Zr2TiSSe5 [Cm], at 2 GPa by r2SCAN+D3(BJ) (remark: without LO-TO splitting) → top zone-centre optical mode 325 cm-1
KAuC2 [P4_2/mmc], biaxially strained by -1.2% in the (001) plane by r2SCAN meta-GGA (remark: without LO-TO splitting) → top zone-centre optical mode 2092 cm-1; vs experimental value: unstrained KAuC2 (P4/mmm): highest zone-centre phonon 1997 cm⁻¹ (powder, Raman)